DFT results

Experimentally, unstrained Y2O3 (Ia-3) has a band gap of 5.5 eV. Gd2S3-type Y2O3 (-3% [010] uniaxial strain) was studied in DFT-PBEsol, where its theoretical Eg^dir equals 2.604 eV.
Within WC, Rh in Fm-3m is found to have an electronic DOS in a window of about ±0.2 eV centered on the Fermi energy of 1.282 states/eV per atom and a ⟨vF⟩ of 6.231 10⁵ m/s.
ordered Cd0.6Zn0.4Te in Cm, no. 8 ((100) plane strained biaxially by +0.8%) was studied in DFT-PBEsol, where its volume per atom equals 31.5 Å³ per atom.
WSe3 in P4/mbm, no. 127 was studied in DFT-PBEsol, where its crystal density equals 4.945 g/cm^3, its mean nearest-neighbour distance equals 2.297 angstrom, its lattice parameter a equals 11.97 angstrom, its unit-cell parameter c equals 3.943 angstrom and its d_avg (Se site to first-shell neighbours) equals 2.842 angstrom.
Within DFT-r2SCAN, In4GaAlN6 in P3 is found to have a conduction-band effective mass of 0.10 m_0.
Within DFT-r2SCAN, Ti2NbVSi4 in Pmmm, no. 47 ((010) plane strained biaxially by -4.5%) is found to have an electronic DOS in a window of about ±0.2 eV centered on the Fermi energy of 0.407 states/eV per atom, a strain-induced change in total energy of 77.23 meV/atom and an average in-plane normal stress (+ tensile, − compressive) of -20.85 GPa.
Y3Ir in Cmcm, no. 63 (under 6 GPa pressure) was studied in DFT-PBEsol, where its volume per atom equals 23.8 Å³ per atom.
Within PBEsol+SOC, Eu2O2Se in P-3m1, no. 164 (at the lattice parameters of Eu2O2S) is found to have an electronic DOS in a window of about ±0.2 eV centered on the Fermi energy of 1.759 states/eV per atom, a max. atomic spin moment ms of 6.038 Bohr magnetons and a maximum absolute site-resolved orbital moment m_orb of 0.900 Bohr magnetons.
As measured, unstrained InP (F-43m) has a hole mass of 0.6 m_e (298 K, density-of-states). Within PBEsol+D3, InP (sheared by +4.5% between the [001] and [110] axes) is found to have a direction-averaged hole mass mh (harmonic mean) of 0.131 m_0, a strain-induced change in total energy of 6.823 meV/atom and a τ of 1.915 GPa.
LuCo2As2 in I4/mmm, no. 139 was studied in DFT-r2SCAN, where its net magnetic moment μ equals 0.34 μB/atom.
Within GW (G0W0@r2SCAN), COS in R3m, no. 160 (under 2 GPa pressure) is found to have a theoretical electronic band gap of 8.02 eV.
As measured, unstrained PbSnO3 (Fd-3m) has a volume of 15.39 Å³/atom (diffraction). PbSnO3 in I4/mcm, no. 140 ((001) plane strained biaxially by +0.75%) was studied in rMS-RPBEl, where its volume per atom equals 14.0 Å³ per atom.
Within DFT-PBEsol, MgSiB4 in Cmmm, no. 65 is found to have an electronic DOS in a window of about ±0.4 eV centered on the Fermi energy of 0.151 states/eV per atom and a total-energy difference E − E(ordered P6/mmm) of -6.557 meV/atom.
Within DFT-PBEsol, RaBi2O6 in P-31m, no. 162 is found to have a conduction-band effective mass of 0.38 m_0.
Cd5Be3S7Te in Cm, no. 8 was studied in M11, where its theoretical Eg^dir equals 7.008 eV and its median optical excitation energy equals 11.83 eV.
Within DFT-PBEsol, AgMnS2 in P63/mmc, no. 194 (at the lattice parameters of AgNiS2) is found to have a spin polarization around the Fermi energy of -73.23 % and a max. atomic spin moment ms of 2.008 Bohr magnetons.